- rhombohedral LaLuS2Cl2 (R3m), P = 6 GPa: PBEsol volume per atom 22.0 Å3/atom
- Ge4SSe2Te (Pm), Pm order with 44% unlike pairs: rev-vdW-DF2 volume per atom 24.1 Å3/atom
- WZ InAs: LDA volume per atom 27.3 Å3/atom [experiment: InAs (F-43m): volume = 27.79 Å³/atom (diffraction)]
- orthorhombic BC2N (P2221), P = 6 GPa: PBE volume per atom 5.8 Å3/atom
- monoclinic Ti3IrSi4 (Pm), +1.6% (001) biaxial strain: PBEsol volume per atom 14.3 Å3/atom
- GeSi7 (P-43m), -1% uniaxial strain along [111]: GFN1-xTB (tight binding) volume per atom 22.2 Å3/atom
- spinel CoNi2S4, +2.4% (001) biaxial strain: r2SCAN volume per atom 14.9 Å3/atom
- monoclinic PdNiSi2 (P21/m), +0.75% (001) biaxial strain: PW91 volume per atom 13.9 Å3/atom